InBN2 (P3m1, no. 156), pressure: 6 GPa | HSE06@PBE | calculated smallest valence-to-conduction band gap at the same k-point 1.879 eV
InAl2Sc3N6 (Pmm2, no. 25) | HSE | calculated energy gap 2.2 eV
Cu2Na2TeO6 (C2/m, no. 12) | GGA-PBEsol | formation energy from the elements -1.1 eV/atom
BiPrS2Cl2 (P4mm, no. 99) | SevenNet-0+D3(BJ) (machine-learned potential) | average volume per atom 23 A^3/atom
CsCl-type LaMg | PBE+D3(BJ) | DOS within ~0.2 eV of E_F 1.003 states/eV per atom | average electron speed at the Fermi level 3.777 10⁵ m/s
NaAlSi (P4/nmm), -0.5% biaxial strain in the (110) plane | GGA-PBE | lowest zone-centre optic mode frequency (negative when imaginary) 101.0 1/cm
MoWO6 (P6/mmm, no. 191) | DFT-LDA | average volume per atom 15 A^3/atom
PtSn3Te8 (C2/m, no. 12) | PBE+D3(BJ) | calculated energy gap 0.0 eV
AlLiCl4, two-dimensional structure, with the lattice vectors of LiGaCl4 | HSE | E_vac − E_VBM 8.7 eV
InGa3P3As (Amm2) | r²SCAN+D3(BJ)-ATM | formation energy from the elements -0.4 eV/atom
SnSi3C4 (P-43m, no. 215), +0.5% equibiaxial strain in (111) | GGA-PBEsol | hole effective mass m_h* harmonically averaged over directions 0.597 mₑ | elastic strain energy 0.858 meV per atom | half-trace of the in-plane stress tensor (compression negative) 2.442 GPa
BiBr (C2/m, no. 12) | r²SCAN+D4 | average volume per atom 35 A^3/atom
TiIn (P4/mmm), on the lattice of TiAl | PET-OMat-S (machine-learned potential) | lowest zone-centre optic mode frequency (negative when imaginary) 213.5 1/cm
Be5Fe2Al4 (C2/m) | rSCAN | DOS within ~0.4 eV of E_F 0.335 states/eV per atom
Cs4ZnCl6 (Im-3m) | PET-MAD-S 1.6 (machine-learned potential) | average volume per atom 42 A^3/atom
NbWSi4 (P4/mmm, no. 123) | GGA-PBE | formation energy from the elements -0.4 eV/atom
AlGaO3 (Cm, no. 8) | SevenNet-0+D3(BJ) (machine-learned potential) | average volume per atom 10 A^3/atom
ScYSi2O7 (C2, no. 5), +0.75% equibiaxial strain in (001) | GGA-PBE | m_e* 2.13 mₑ
GaInSeTe (R3m, no. 160), +1.5% equibiaxial strain in (0001) | PBE+D3(BJ) | perpendicular strain ε_⊥ along the (0001) normal -1.084 %
ZnSn2HgO4 (P4mm, no. 99) | rev-vdW-DF2 | formation energy from the elements -1.0 eV/atom
GeFe2O4 (Fd-3m), at 12 GPa | HSE | magnetic moment 1.1 Bohr magnetons per atom
WC-type NbN (P-6m2) | revTPSS | average volume per atom 11 A^3/atom [experimental value: volume = 10.44 Å³/atom (diffraction)]
SnPb3S4 (P4/mmm, no. 123) | optB88-vdW | average volume per atom 26 A^3/atom
Ge9Sn (Imm2) | GFN1-xTB (tight binding) (remark: without LO-TO splitting) | highest phonon wavenumber at q = 0 (without LO–TO splitting) 238 1/cm
Ni3SO6 (R3, no. 146) | GGA-PBEsol | magnetic moment 0.2 Bohr magnetons per atom
Cu2PbGeSe4 (I-4) | PET-MAD-S 1.6 (machine-learned potential) | lowest zone-centre optic mode frequency (negative when imaginary) 24.08 1/cm
MnCdCl4, two-dimensional structure, -2% in-plane uniaxial strain perpendicular to the shortest lattice vector | PBE+U | largest local spin magnetic moment μ_spin 4.641 μ_B
Al2PAs (P-4m2) | GGA-PBEsol | Debye characteristic temperature from elastic data 442.7 K
MnTiLa2O6 (Fm-3m, no. 225) | r²SCAN | DOS within ~0.2 eV of E_F 0.278 states/eV per atom | degree of spin polarisation around E_F -96.00 % | largest local spin magnetic moment μ_spin 1.483 μ_B
PtCrS4 (P2/m, no. 10), -1.5% [001] uniaxial strain | rev-vdW-DF2 | longest S–X distance (X = first-shell neighbor) 2.407 angstrom | average strain perpendicular to the loading direction 0.504 %
Hf2SrBaO6 (P4/mmm, no. 123), P4/mmm ordered phase, 33% dissimilar pairs | GGA-PBE | average volume per atom 15 A^3/atom
AlIn7N8 (Pm, no. 6) | PET-OMAD-S (machine-learned potential) | lowest zone-centre optic mode frequency (negative when imaginary) 63.39 1/cm